Simulation summary

Ge1 N2 Sr1 (110) [I-42d], 6.0 Å thick layer by DFT (PBEsol) => electron affinity 2.44 eV
MgScPt [Pnma], (001) surface, 4.1 Å film by HSE06 hybrid DFT => theoretical band gap 0.00 eV
Y2HfN3 [P-3m1], (10-10) surface, 8.6 Å film by r²SCAN+SOC (remark: doubtful: it includes the strain energy of another functional's geometry) => surface energy 2.32 J/m2
RbHgBr3 [C2/m], (001) surface, 5.1 Å film by HSE06 hybrid DFT => theoretical band gap 4.10 eV
Ge6 S1 Se1 Te4 [Pm], neutral missing Ge atom (v_Ge) (next to 2 S, 2 Se and 2 Te), 24-atom host supercell, chemical potentials taken from the elemental phases by DFT (PBEsol) => defect formation energy 0.28 eV
As3 Ga1 In4 Sb2 [Cm] by N12-SX => theoretical smallest direct gap 0.182 eV
AgCu8 [R-3], (0001) surface, 6.3 Å film by SOGGA (remark: doubtful: it includes the strain energy of another functional's geometry) => surface energy 1.77 J/m2
HfZrAsP [P63mc], Nb substituting for Zr, 1 in 8 by OFR2 => density of states within about 0.4 eV of the Fermi level 0.287 states/eV per atom
Ag1 Ba1 Ge2 Mg1 [I-4m2] by r²SCAN+SOC => density of states within about 0.2 eV of the Fermi level 0.255 states/eV per atom
TiCu9In2 [R-3m] by HISS => density of states within about 0.4 eV of the Fermi level 0.331 states/eV per atom
Ag1 O2 Rb1 (100) [Cmcm], 4.6 Å thick layer by HISS => theoretical smallest direct gap 3.967 eV
Fe5 Ni3 Pd1 Pt1 (110) [P4mm], 5.5 Å thick layer by DFT (PBEsol) => net moment 1.75 μB/atom
Fe2 Ni7 [P-62m], neutral missing Ni atom (v_Ni) (11-fold site), 27-atom simulation cell, Ni-rich chemical potentials by r2SCAN meta-GGA => defect formation energy 1.53 eV
tetragonal YNbO4 [I41/a] by r2SCAN meta-GGA => energy of formation -3.52 eV/atom
Ru2Ir3Co2 [C2/m], (100) surface, 8.7 Å film by vdW-DF-cx => density of states within about 0.2 eV of the Fermi level 1.397 states/eV per atom, spin polarisation near the Fermi level -13.99 %, largest spin moment on one atom 1.667 μB
Fe6 Mn1 Ni4 Pt3 [P4mm], substitutional Co impurity at the Fe site (Co_Fe) (site 4 of 6), 16.7% Co-doped by DFT-LDA => density of states within about 0.4 eV of the Fermi level 1.123 states/eV per atom, spin polarisation near the Fermi level -41.44 %, net spin moment of the cell 22.15 μB, largest spin moment on one atom 3.171 μB
Zr2Se [P63/mmc] by HISS => density of states within about 0.2 eV of the Fermi level 0.392 states/eV per atom
Sr2SnO4 [P42/ncm], Au substituting for Sn, 1 in 4 by BLYP (remark: doubtful: the moment doesn't fit the electron count, so bands are partly filled on this k-mesh) => theoretical widest gap near the Fermi level 0.694 eV, theoretical gap between filled and empty levels 0.000 eV; vs measured: undoped Sr2SnO4 (Cmce): optical gap = 4.6 eV (roughly, at an unstated temperature, by optical absorption)
Al1 Fe3 (100) [I4/mmm], 4.0 Å thick layer by PBEsol+SOC => surface energy 2.45 J/m2
β-MgMoO4 by DFT (PBEsol) => theoretical widest gap near the Fermi level 3.681 eV, theoretical gap between filled and empty levels 3.681 eV; vs measured: optical gap = 4.97 eV (the energy at which the edge's Urbach tails converge, from 100 to 500 K, by optical absorption, on a single crystal)
As3 P1 Ta2 [C2/m], substitutional Pb impurity at the As site (Pb_As) (8-fold site), substituted fraction x = 1/18 by r2SCAN meta-GGA => density of states within about 0.4 eV of the Fermi level 0.203 states/eV per atom
Mo1 N2 W2 Zr1 [P4mm] by HSE06 hybrid DFT => density of states within about 0.4 eV of the Fermi level 0.435 states/eV per atom, shear modulus (Hill average) 84.17 GPa, Young's modulus (Hill average) 229.7 GPa, elastic constant C11 394.1 GPa, elastic constant C12 345.1 GPa, elastic constant C13 202.1 GPa
Sr3Ir4Sn4 [I-42m], neutral Sn-on-Sr antisite, 33-atom cell, from the pure elements by r²SCAN+SOC (remark: doubtful: it includes the strain energy of another functional's geometry) => defect formation energy 2.76 eV
Ge3 Si8 Sn3 [R3m] by HSE06 hybrid DFT => theoretical widest gap near the Fermi level 0.530 eV, theoretical gap between filled and empty levels 0.530 eV
Cu1 Ni1 Sr2 (10-10) [P6_3/mmc], 10.8 Å thick layer by vdW-DF3-opt2 => density of states within about 0.2 eV of the Fermi level 0.622 states/eV per atom
Sb1 Sc5 Se4 [Immm] by MACE-MPA-0 (machine-learned potential) => energy of formation -1.46 eV/atom
Cu1 La1 S2 (100) [Pnma], 21.5 Å thick layer by vdW-DF-C09 => electron affinity 3.37 eV
Al3 Cu1 Ni1 (11-20) [R3m], 8.3 Å thick layer by mBEEF (remark: doubtful: it includes the strain energy of another functional's geometry) => surface energy 1.40 J/m2
Fe2 Ge1 Si1 (110) [P4/mmm], 7.9 Å thick layer by r2SCAN meta-GGA => theoretical band gap 0.00 eV
Li2TlCl3 [Immm] by PET-OMat-S (machine-learned potential) => volume 23.2 Å³/atom
MgCdSSe [P4/mmm] by DFT (PBEsol) (remark: without LO-TO splitting) => top optical phonon 228 cm-1
Ga4 Mn5 Zn1 [P4/mmm] by PET-OMat-S (machine-learned potential) => shear modulus (Hill average) 62.99 GPa, Young's modulus (Hill average) 153.8 GPa, elastic constant C11 191.3 GPa, elastic constant C12 23.39 GPa, elastic constant C13 64.31 GPa, elastic constant C33 138.9 GPa